DFT results

| formula | space group | case | lab value | method | remark | result |
|---|---|---|---|---|---|---|
| GeSi$_{7}$ | No. 115 | - | - | PET-MAD-S 1.6 (machine-learned potential) | - | lowest optical phonon at the zone centre (negative if imaginary) 108.6 cm⁻¹ |
| CuCdGe2O6 | R3 | - | - | DFT-PBE | - | formation energy -1.23 eV/atom |
| Ge$_{2}$FeVO$_{6}$ | No. 15 | - | - | PBE+U | - | lattice constant a 9.992 Å; lattice constant b 9.300 Å; lattice constant c 5.265 Å; β of the conventional cell 101.8 ° |
| MgHgH$_{3}$F | No. 38 | at 8 GPa | - | HSEsol | - | calculated band gap 1.16 eV |
| In$_{5}$GaP$_{6}$ | No. 6 | - | - | DFT-PBE | - | mean distance from the P site to its 4 nearest neighbours 2.547 Å |
| BaSnO2Se | P4/mmm | - | - | DFT-PBE | doubtful | density of states within about 0.2 eV of the Fermi level 0.149 states/eV per atom |
| SrFe2ZrO6 | Imm2 | - | - | rigid-ion Morse (force field) | without LO-TO splitting | highest zone-center phonon 833 cm-1 |
| δ-AuSn | - | (11$\bar{2}$0)-plane biaxial strain: -1.5% | - | PET-MAD-S 1.6 (machine-learned potential) | - | lowest optical phonon at the zone centre (negative if imaginary) 42.47 cm⁻¹ |
| FeCoNi | No. 107 | - | - | SevenNet-l3i5 (machine-learned potential) | - | volume 10.9 Å³/atom |
| CdF$_{2}$ (cadmium(II) fluoride) | No. 152 | - | CdF2 (Fm-3m): smallest direct gap 8.4 eV | r²SCAN0 | - | calculated smallest direct gap 5.631 eV |
| HfNbO6Pb2 | P4/mmm, tetragonal | biaxially strained by -1.5% in the (001) plane | - | DFT-PBEsol | - | density of states within about 0.2 eV of the Fermi level 0.346 states/eV per atom; mean in-plane stress, positive in tension -6.356 GPa |
| CsCl-type MgAu | - | (111)-plane biaxial strain: -1.5% | - | DFT-PBE | - | density of states within about 0.2 eV of the Fermi level 0.287 states/eV per atom; mean Fermi velocity 13.37 10⁵ m/s; energy relative to the unstrained cell 4.303 meV/atom; mean in-plane stress, positive in tension -2.634 GPa |
| ordered In0.25Ga0.25Al0.5P | #6 | - | - | DFT-r2SCAN | - | lattice constant a 6.463 Å; lattice constant b 3.924 Å; lattice constant c 13.63 Å; density 3.481 g/cm³; mean distance to the nearest neighbour 2.382 Å; β of the conventional cell 90.00 ° |
| Pb$_{2}$SnSe$_{3}$ | No. 69 | - | - | PET-OMAD-S (machine-learned potential) | - | volume 27.8 Å³/atom |
| AgCu3O2 | Cmce | - | - | DFT (LDA) | - | electron effective mass 0.82 m_e |
| ZrSnS4 | - | sheet | - | WC | - | calculated band gap 0.24 eV |
| HfSeTe | No. 156 | [1$\bar{1}$00] axis strained uniaxially by +1.5% | - | PBE+D3(BJ) | - | volume 26.7 Å³/atom |
| GeSnS2Se2 | - | sheet, -1.2% biaxial strain in its plane | - | DFT-PBEsol | - | energy relative to the unstrained cell 3.670 meV/atom; mean in-plane stress, positive in tension -1.237 N/m |
| SrPbZr$_{2}$O$_{6}$ | No. 121 | [100] axis strained uniaxially by +1% | - | PBE0@PBE | - | calculated smallest direct gap 5.549 eV |
| EuGeSb$_{2}$ | No. 156 | with the lattice vectors of EuSiSb$_{2}$ | - | DFT-PBEsol | - | mean distance to the nearest neighbour 2.734 Å; mean distance from the Ge site to its 4 nearest neighbours 2.618 Å |
| tetragonal lead titanium oxide | - | (001)-plane biaxial strain: +2.4% | - | HSEsol | - | calculated band gap 2.81 eV |
| TiSi (titanium monosilicide) | No. 65 | at 2.5 GPa | - | PET-OMat-S (machine-learned potential) | - | volume 14.3 Å³/atom |
| Hf$_{3}$Al$_{3}$C$_{5}$ | No. 194 | (0001)-plane biaxial strain: -2% | - | rSCAN | - | density of states within about 0.4 eV of the Fermi level 0.074 states/eV per atom |
| TiTaMo$_{2}$ | No. 123 | - | - | PET-OMAD-S (machine-learned potential) | - | bulk modulus 183 GPa |